Calculated properties

When trigonal hafnium zirconium titanium oxide (HfZrTiO6) (P3m1) is calculated with PBEsol, the computed band gap is 1.89 eV.
We ran HSEsol on tetragonal potassium copper oxide (KCuO) (I4/mmm) and found that its computed band gap is 2.87 eV.
When Sn2GeSi3N8 (Pm) (+2.4% uniaxial strain along [001]) is calculated with PBE, the computed band gap is 1.68 eV.
When monoclinic gallium aluminum oxide (GaAlO3) (Cm) (-3% equibiaxial strain in (001)) is calculated with PBE, the computed band gap is 3.13 eV. In experiments on GaAlO3 (alloy, R-3c), the band gap is 6.45 eV (film, XPS energy-loss onset).
We ran r²SCAN on GaAlBi2 (P-4m2) and found that its computed band gap is 0.00 eV.
When monoclinic GaAlIn4Y4N10 (Pm) is calculated with HSEsol, the computed band gap is 2.49 eV.
We ran LDA on BiNbC2 (P63mc) and found that its computed band gap is 0.33 eV.
We ran PBEsol+D3 on hexagonal K3ClBr2 (P-6m2) (P-6m2 ordering, 38% unlike pairs) and found that its computed band gap is 4.38 eV.